[AM05] cubic MgZr₃As in Pm-3m: D(E) averaged from about 0.2 eV below to about 0.2 eV above E_F = 0.735 states/eV per atom
[DFT (PBEsol)] orthorhombic Ta₂TiMoSi₄ in Pmm2, ε_[010] = -1%, uniaxial: atomic volume = 15 Å3/atom
[optPBE-vdW] orthorhombic Mo₃Ru₃Co₂ in Pmm2: D(E) averaged from about 0.2 eV below to about 0.2 eV above E_F = 1.161 states/eV per atom, spin polarisation of the electronic states near the Fermi level = -10.64 %, maximum local spin moment = 0.647 μB
[DFT (PBEsol)] rhombohedral AgInS₂ (silver indium sulfide) in R-3m, at 16 gigapascals: D(E) averaged from about 0.2 eV below to about 0.2 eV above E_F = 0.189 states/eV per atom, ⟨v_F⟩ = 4.112 10⁵ m/s
[r2SCAN meta-GGA] trigonal VMnGaC in P-3m1: formation energy from the elements = -0.4 eV per atom
[r2SCAN meta-GGA] monoclinic ScV₂O₆ in C2/m: magnetization M = 0.1 μ_B/atom
[DD-r2SCANH] CsCrS2O8 in P-3: magnetization M = 0.2 μ_B/atom [experiment: saturation moment per atom 0.25 μB (powder, 1.8 K, magnetisation against field)]
[rVV10] trigonal ordered VSe₁.₇₅S₀.₂₅ in P3m1, spins antiparallel between neighbouring (0001) planes: magnetization M = 0.0 μ_B/atom
[MACE-MPA-0 (machine-learned potential)] Sr2Ge3Se8 in C2/m (remark: doubtful: it relaxed to a cell whose proportions differ from the given one's by over 8%; without LO-TO splitting): top zone-centre optical mode = 195 cm^-1
[rSCAN] monoclinic Mo₃Ag₄Cu in P2/m (remark: doubtful: it includes the strain energy of another functional's geometry): formation energy from the elements = 0.5 eV per atom
[rVV10] orthorhombic Cr₂OSBr₂ in Pmmn, at 0.5 gigapascals: maximum local spin moment = 2.686 μB
[rev-vdW-DF2] trigonal Ti₄S₂Se₅Te in P3m1: D(E) averaged from about 0.4 eV below to about 0.4 eV above E_F = 0.420 states/eV per atom
[OFR2] cubic MnCo₂In in Fm-3m: formation energy from the elements = 0.0 eV per atom
[DFT (PBEsol)] trigonal Rb₃Cs₃Cd₆AsP₅ in P31m, ε_[1-100] = -0.75%, uniaxial: atomic volume = 31 Å3/atom
[DFT (PBEsol)] TiNb3Co7Pt in R3m: crystal density = 10.25 g/cm3, mean nearest-neighbour distance = 2.445 Å, a = 4.705 Å, c-axis lattice parameter = 23.68 Å, average Pt-site bond length (6 nearest neighbors) = 2.471 Å
[GLLB-SC] rhombohedral B₇As₃Sb₄ in R3, -2.4% biaxial strain parallel to (0001): conduction-band effective mass = 0.32 m₀
[r2SCAN meta-GGA] orthorhombic V₂WO₈ in Cmm2, under biaxial strain of +1% in the (001) plane, other dimensions fixed: mean nearest-neighbour distance = 1.751 Å, distance from vanadium to the closest atom in its first coordination shell = 1.603 Å, maximum distance from V to its first-shell neighbors = 2.008 Å
[PBEsol+DMFT] orthorhombic CaCu₃O₄ in Cmmm, -1.5% strain along the [010] axis, no transverse cell relaxation: largest persistent d-electron local moment in the paramagnet = 0.471 μB, largest instantaneous d-shell magnetic moment = 0.909 μB, QP mass enhancement = 3.656
[PET-OMAD-S (machine-learned potential)] tetragonal Zr₂PdCu in P4/mmm: minimum optical phonon frequency ω_min at the Γ point (imaginary modes negative) = 98.88 cm^-1
[DFT (PBEsol)] tetragonal Sc₅YN₆ in P4/mmm (remark: without LO-TO splitting): top zone-centre optical mode = 618 cm^-1
[r2SCAN meta-GGA] rhombohedral TiNb₃Co₇Al in R3m (remark: doubtful: it includes the strain energy of another functional's geometry): formation energy from the elements = -0.1 eV per atom
[r2SCAN meta-GGA] tetragonal MgSc₂Fe in P4/mmm, -2% biaxial strain parallel to (001): minimum optical phonon frequency ω_min at the Γ point (imaginary modes negative) = 141.2 cm^-1
[MS-PBEl] NpIr2Si2 in P4/nmm, +1.5% uniaxial strain along [001] (remark: not the ground state): atomic volume = 17 Å3/atom
[mBJ] chalcopyrite ZnSiP2 in I-42d, -0.8% biaxial strain in the (001) plane (remark: doubtful): conduction-band effective mass = 0.36 m₀ [experiment: unstrained ZnSiP2 (I-42d): electron mass 0.4 m_e (single crystal)]
[DFT (PBEsol)] Mg3Cu2Zn in Cmmm: atomic volume = 16 Å3/atom
[DFT (PBEsol)] monoclinic Rh₂Co in C2/m, ε_[010] = +0.75%, uniaxial: maximum distance from Rh to its first-shell neighbors = 2.693 Å, avg. transverse strain ε_T = -0.211 %
[rev-vdW-DF2] orthorhombic PtAgCuAl in Pmmm: atomic volume = 15 Å3/atom
[r2SCAN meta-GGA] tetragonal Cu₅Zn₄Ga in P4/mmm: formation energy from the elements = -0.1 eV per atom
[DFT (PBEsol)] La6GeBi2 in Amm2: formation energy from the elements = -0.7 eV per atom
[DFT-LDA] tetragonal TaTiCoIn in P4mm, using the HfTiCoIn cell parameters: D(E) averaged from about 0.2 eV below to about 0.2 eV above E_F = 1.115 states/eV per atom, ⟨v_F⟩ = 2.134 10⁵ m/s, spin polarisation of the electronic states near the Fermi level = -10.44 %, maximum local spin moment = 0.527 μB
[r2SCAN+rVV10] tetragonal CoNb₂O₆ (cobalt niobate) in P4₂/mnm: computed E_g = 1.4 eV
[PET-MAD-S 1.6 (machine-learned potential)] orthorhombic TiWPt₂Al₄ in Pmm2, -2% biaxial strain parallel to (001): E(ε) − E(0) = 10.96 meV atom⁻¹, mean biaxial stress (tension positive) = -6.012 GPa